| Formula | Space group | System | expt. | Method | Remark | Result |
|---|---|---|---|---|---|---|
| 4H diamond (C) | - | +1.6% uniaxial strain along [0001] | unstrained C (fcc): density = 3.515 g/cm³ | PBEsol | - | lattice constant a 2.506 Å; lattice constant c 8.403 Å; density 3.490 g/cm³; mean distance to the nearest neighbour 1.540 Å; shortest distance from C to its first shell of neighbours 1.540 Å; longest distance from C to its first shell of neighbours 1.587 Å |
| monoclinic ordered AsSbSe0.5Te2.5 | Pm | - | - | PBE+D3(BJ) | - | lattice constant a 7.123 Å; lattice constant b 4.118 Å; lattice constant c 9.958 Å; density 6.490 g/cm³; mean distance to the nearest neighbour 2.850 Å; β of the conventional cell 103.4 ° |
| A15 Nb3Si | Pm-3n | at 4 GPa | Nb3Si (Ni3P type) at ambient pressure: density = 7.3 g/cm³; Nb3Si (Pm-3n) at ambient pressure: a = 5.091 Å (X-ray diffraction) | r2SCAN | - | lattice constant a 5.060 Å; density 7.863 g/cm³; mean distance to the nearest neighbour 2.605 Å; shortest distance from Nb to its first shell of neighbours 2.530 Å; longest distance from Nb to its first shell of neighbours 3.099 Å; change in volume -2.032 % |
| rhombohedral AgCu3O2 | R-3m | - | - | PBEsol | doubtful | lattice constant a 5.604 Å; lattice constant c 9.113 Å |